Calculated properties

crystal  space group  case  functional  remark  result  experiment
CrB-type MnB  -  +1% biaxial strain in the (001) plane  r2SCAN meta-GGA  doubtful  strain energy per atom 2.509 meV atom⁻¹; mean biaxial stress (tension positive) 4.687 GPa  -
NaCrHfTe4  Cm  no spin  r2SCAN meta-GGA  -  mean atomic volume 28.4 Å³/atom  -
Ag₃Zn₂F₇  I4/mmm  -  r2SCAN meta-GGA  -  me* 0.43 m_0  -
NbWMo₆  P4/mmm  -  DFT (PBEsol)  -  DOS within ~0.2 eV of EF 0.523 states/eV per atom  -
Mo₂AlCo₅  Amm2  -  SevenNet-l3i5 (machine-learned potential)  -  mean atomic volume 12.1 Å³/atom  -
Nb₂CuAl₃  R3̄m  -  N12  -  K0 163 GPa  -
C₄H₄N₈O₂  P2₁/c  -  r2SCAN+D3(BJ)  -  wavenumber of the lowest-lying optical phonon at the Brillouin zone centre (negative if imaginary) 53.16 cm-1  -
GdAgSe2  I41md  at 6 GPa  HSE06 hybrid DFT  -  calculated Eg 0.90 eV  -
AlCrRh₄Ga₂  P4/mmm  at 9 GPa  DFT (PBEsol)  -  calculated Eg 0.00 eV  -
ScSeS  P-1  -  SevenNet-l3i5 (machine-learned potential)  -  formation enthalpy -1.48 eV per atom  -
C₆H₆N₂OSe₂  P2₁  -  rVV10  -  K0 16 GPa  -
Na₂LaYS₄  I4̄m2  -  PET-MAD-S 1.6 (machine-learned potential)  -  elastic stiffness constant C44 28.39 GPa; Poisson's ratio νH in the Hill approximation 0.234; polycrystalline longitudinal elastic wave velocity vl 5.194 km/s; polycrystalline shear wave velocity 3.061 km/s; Debye temperature from elastic constants 350.9 K  -
ZnSnSSe  P63mc  +0.5% biaxial strain in the (0001) plane  MS-PBEl  -  calculated Eg 0.93 eV  -
COS  R3m  at 4.5 GPa  rVV10  -  wavenumber of the lowest-lying optical phonon at the Brillouin zone centre (negative if imaginary) 169.3 cm-1  -
cubic SrSnO₃  Pm3̄m  +3% biaxial strain in the (111) plane  DFT (PBEsol)  -  mean atomic volume 13.9 Å³/atom  unstrained SrSnO3 (Pnma): volume = 13.13 Å³/atom (diffraction)
Tl₃PoF  Pm3̄m  -  r2SCAN meta-GGA  -  mean atomic volume 30.0 Å³/atom  -
C₁₂H₁₆Cl₄N₂O₆Pt  P1̄  at 8 GPa  r2SCAN+D3(BJ)  without LO-TO splitting  top zone-centre optical mode 3682 cm-1  -
UIrGa₅  P4/mmm  +1.5% uniaxial strain along [100], other dimensions held  DFT (PBEsol)  -  calculated Eg 0.00 eV  -
C₄H₅N₃O₂  P1  at 1.5 GPa  SCAN+rVV10  -  calculated Eg 2.31 eV  -
CrMn₂Co  Fm3̄m  +2.4% biaxial strain in the (110) plane  DFT-LDA  doubtful  magnetization M 1.18 Bohr magnetons per atom  -
AlB3N3P  Amm2  -  HSE06 hybrid DFT  doubtful: it includes the strain energy of another functional's geometry  formation enthalpy -0.37 eV per atom  -
MnC18N5H16O4  P-1  +3% uniaxial strain along [001]  r2SCAN+rVV10  -  magnetization M 0.09 Bohr magnetons per atom  -
Co2Pt  Cmcm  -3.6% uniaxial strain along [100], other dimensions held  PBEsol+DMFT  -  largest persistent d-electron local moment in the paramagnet 0.865 Bohr magnetons; max. d-shell μ_inst 1.652 Bohr magnetons; m*/m_band 2.137  -
MnCo₇  P6̄m2  -  r2SCAN meta-GGA  doubtful  elastic stiffness constant C13 105.9 GPa; elastic stiffness constant C33 350.6 GPa  -